DFT results

Crystal	Symmetry	System	Theory	Result	measured
LuNi2 Laves phase	#227	-	MACE-MPA-0 (machine-learned potential)	shear modulus (Hill average) 49.55 GPa; Young's modulus (Hill average) 130.2 GPa; elastic constant C11 168.4 GPa; elastic constant C12 90.16 GPa; elastic constant C44 58.02 GPa; Poisson's ratio (Hill average) 0.313	-
Y4Al5Zn	#38	-	HSE06	density of states within about 0.2 eV of the Fermi level 0.610 states/eV per atom	-
VPt8	#139	-	r²SCAN	density of states within about 0.2 eV of the Fermi level 0.994 states/eV per atom	-
NbPd2Au	R-3m	on the lattice of VPd2Au	PBEsol	computed band gap 0.00 eV	-
SrBi3Fe3TiO12	#146	-	MACE-MPA-0 (machine-learned potential)	volume 13.0 Å³ per atom	-
ZrRuCoGa	#131	-	r²SCAN	density of states within about 0.4 eV of the Fermi level 0.290 states/eV per atom	-
arsenic monoselenide	#14	-1% uniaxial strain along [010]	r2SCAN+D3(BJ)	volume 26.7 Å³ per atom	unstrained AsSe (P21/c): volume = 26.63 Å³/atom (diffraction)
V4ZnAlC2	P-6m2	+3% uniaxial strain along [1-100]	r²SCAN	computed band gap 0.00 eV	-